DFT results

formula, space group, case, measured, functional, cell volume per atom [Å³ per atom]
CaAlSiH, "P3m1, trigonal", -1% (0001) biaxial strain, -, PBEsol+D3, 16.3
A15 Ta3Sn, -, -, volume 18.36 Å³/atom (diffraction), r2SCAN meta-GGA, 18.6
B3 AlP, -, -, -, DFT-LDA, 20.0
fluorite-type PtAl2, "Fm-3m, cubic", -, volume 17.20 Å³/atom (diffraction), DFT (PBE), 17.5
cubic BAs, F-43m, +3.6% uniaxial strain along [111], unstrained BAs (F-43m): volume 13.63 Å³/atom (diffraction), GFN1-xTB (tight binding), 13.4
cubic Li2S, -, +1.2% (111) biaxial strain, unstrained Li2S (Fm-3m): volume 15.62 Å³/atom (diffraction), AM05, 15.7
cadmium thiogallate (CdGa2S4), -, under 3 GPa pressure, CdGa2S4 (I-4) at ambient pressure: volume 22.37 Å³/atom (diffraction), DFT-LDA, 20.0
BeHgS2, "P-4m2, tetragonal", -, -, PET-OMAD-S (machine-learned potential), 19.0
Si2GeSn, "Fmm2, orthorhombic", -, -, r2SCAN meta-GGA, 25.4
Hg4SeS3, "P-43m, cubic", -, -, DFT (PBEsol), 26.4
rock-salt HfN, Fm-3m, +0.8% uniaxial strain along [110], unstrained HfN (Fm-3m): volume 11.53 Å³/atom (diffraction), DFT (PBEsol), 11.4
rock salt CaS, -, -, volume 23.03 Å³/atom (diffraction), PET-OMat-S (machine-learned potential), 23.4